DFT results

YScAlN3 [P3m1], +1.6% uniaxial strain along [1-100] by GGA-PBE (remark: doubtful) → me* 0.29 m0
Mg3Al2N4 [C2/c], +2.4% uniaxial strain along [100], other dimensions held by r²SCAN → me* 0.28 m0
hexagonal Sr2BaCl6 [#174], biaxially strained by -1.5% in the (0001) plane by BLYP → me* 0.59 m0
tetragonal SnSiO4 [#82], in the unit cell of GeSiO4 by GGA-PBE → me* 0.55 m0
orthorhombic GeSnO2 [#36] by LDA → me* 0.43 m0
wurtzite indium phosphide by mBJ → me* 0.13 m0 [measured: InP (P63mc): electron mass = 0.078 m_e (nanostructure, along c, magneto-photoluminescence up to 29 T)]
Hf3TiS8 [P-4m2], on the lattice of Hf3ZrS8 by vdW-DF-C09 → me* 0.20 m0
cubic ZrPbCa2O6 [#225] by GGA-PBE (remark: doubtful) → me* 0.37 m0
trigonal GaInCu2O4 [#164], uniaxially strained by +1% along [0001] by GGA-PBEsol → me* 0.45 m0
rhombohedral ZnSiN2 (zinc silicon nitride) [#160] by MS2 → me* 0.23 m0
monoclinic InS (indium monosulfide) [#12], in the unit cell of InSe by PBE+D3(BJ) → me* 0.31 m0 [measured: unstrained InS (orthorhombic, Pnnm): electron mass = 0.4 m_e]
orthorhombic Zn4HgSe4Te [#44], biaxially strained by +1.2% in the (001) plane by GGA-PBE → me* 0.05 m0
trigonal Ge2Y2Te5 [#164] by LDA → me* 0.17 m0
CaCrCl5 [C2/c], on the lattice of CaTiCl5 by GGA-PBEsol (remark: doubtful) → me* 1.22 m0
monoclinic PbS2O5 [#14], biaxially strained by +2% in the (001) plane by GGA-PBEsol (remark: doubtful) → me* 1.46 m0
rhombohedral MoWS4 [#160], uniaxially strained by +3% along [11-20] by r2SCAN+rVV10 → me* 0.64 m0
trigonal HfSiC2 [#156] by GGA-PBEsol (remark: doubtful) → me* 0.79 m0
monoclinic GeSiO2S2 [#5], +2.25% [010]/[100] shear strain by GGA-PBEsol (remark: doubtful) → me* 0.72 m0
In8Te2Se5S, sheet, uniaxial strain of +3% in the sheet plane, transverse to the shortest primitive vector, no Poisson relaxation by PBE+D3(BJ) → me* 0.17 m0
trigonal Cs2ZrF6 (cesium hexafluorozirconate) [#164] by GGA-PBE (remark: doubtful) → me* 3.26 m0
In2GaAlO6 [Cm] by GGA-PBEsol → me* 0.22 m0
cubic PbSi5N8 [#216] by revPBE → me* 0.23 m0
rhombohedral HfSi7C8 [#160] by GGA-PBE → me* 0.52 m0
cubic HfSnO3 by GGA-PBEsol → me* 0.24 m0